Calculated properties

Formula; Space group; System; Functional; Result; measured
MgPb3SeTe3; R3m; -; HSEsol; calculated smallest direct gap 1.534 eV; -
ZnGa2SiN4; I-42m, #121; -; GW (G₀W₀@HSE06); calculated smallest direct gap 4.479 eV; -
CsCuC2; P4_2/mmc, #131; uniaxial strain ∥ [110]: +1.5%; PBEsol+D3; calculated smallest direct gap 1.622 eV; -
MgHg2ZnTe4; R3m, #160; -; HISS; "calculated smallest direct gap 1.265 eV; hole mass (harmonic mean over directions) 0.190 m_e; shear modulus (Hill average) 17.67 GPa; Young's modulus (Hill average) 46.82 GPa; elastic constant C11 72.59 GPa; elastic constant C12 32.48 GPa"; -
CdZn3O4; R3m; -2.4% biaxial strain in the (11-20) plane, other dimensions held; HSE06; "calculated smallest direct gap 1.694 eV; mean in-plane stress, positive in tension -7.852 GPa"; CdZn3O4 (alloy, P63mc): band gap = 2.46 eV (film, near-band-edge luminescence)
SbTeS2; P1, #1; in the unit cell of AsTeS2; HISS; calculated smallest direct gap 1.244 eV; -
BeGaAlSe4; I-4, #82; +1.6% biaxial strain parallel to (001), zero out-of-plane strain; HSE06; "calculated smallest direct gap 2.626 eV; energy relative to the unstrained cell 3.962 meV/atom; mean in-plane stress, positive in tension 1.706 GPa"; -
AlAg2InO4; P-3m1, #164; in the unit cell of ScAg2InO4; HSE06; calculated smallest direct gap 2.884 eV; -
Ba5Se4Te; Immm, #71; -; HSE06; calculated smallest direct gap 2.574 eV; -
Ba2SrAs2; P-3m1, #164; under biaxial strain of -0.75% in the (0001) plane; HSE06; "calculated smallest direct gap 1.295 eV; energy relative to the unstrained cell 0.691 meV/atom; mean in-plane stress, positive in tension -0.399 GPa"; -
InAl3N4; P3m1, #156; under 16 GPa pressure; HSE03; calculated smallest direct gap 2.518 eV; -
Pb3MgSe2Te2; R3m, #160; under biaxial strain of +1% in the (10-10) plane; DSH+SOC; calculated smallest direct gap 0.539 eV; -
dehydroxylated pyrophyllite (Al2Si4O11); P-1, #2; -; GW (G₀W₀@r2SCAN); calculated smallest direct gap 7.437 eV; -
In4AlAs5; Imm2, #44; -; B3LYP; calculated smallest direct gap 0.908 eV; -
ZnCd2Al2Se6; P1, #1; -; HISS; calculated smallest direct gap 2.928 eV; -
wurtzite AlN; P63mc; +1% uniaxial strain along [0001]; HSE06; calculated smallest direct gap 5.627 eV; unstrained AlN (adamantine, P63mc): band gap = 6.2 eV (300 K)